First-principles data

Within r²SCAN+rVV10, Co$_{2}$O$_{5}$S [I4$_{1}$/amd] is found to have a theoretical E$_{gap}$ of 0.9 eV.
Within r²SCANh, thallium molybdate [R3] is found to have a theoretical E$_{gap}$ of 4.5 eV.
NiSbP [Cc] was studied in DFT-HSE06, where its theoretical E$_{gap}$ equals 1.0 eV.
Ba$_{2}$Ca$_{2}$P$_{2}$Te [R$\bar{3}$m] was studied in DFT-HSE06, where its theoretical E$_{gap}$ equals 2.2 eV.
Within DFT-r2SCAN, V11Al5 [Pm-3m] is found to have a theoretical E$_{gap}$ of 0.0 eV.
brucite-type cobalt hydroxide was studied in DFT-HSE06, where its theoretical E$_{gap}$ equals 3.7 eV.
Ca2MnSbO6 [P-1] was studied in DFT-r2SCAN, where its theoretical E$_{gap}$ equals 1.3 eV.
Within DFT-PBE, LuNi$_{4}$Sn [F$\bar{4}$3m] is found to have a theoretical E$_{gap}$ of 0.0 eV.
BiB2O3F3 [P1] was studied in DFT-HSE06, where its theoretical E$_{gap}$ equals 6.1 eV.
Within DFT-HSE06, iron(III) niobate [Pnc2] is found to have a theoretical E$_{gap}$ of 3.6 eV. When FeNbO4 (alloy, Pbcn) is measured, the band gap is 2.08 eV (photoelectrochemical spectral response).
Within DFT-HSE06, CoH$_{3}$Li [Pm$\bar{3}$m] is found to have a theoretical E$_{gap}$ of 0.0 eV.
Within DFT-r2SCAN, AgP$_{2}$ScSe$_{6}$ [P$\bar{3}$1c] is found to have a theoretical E$_{gap}$ of 1.9 eV.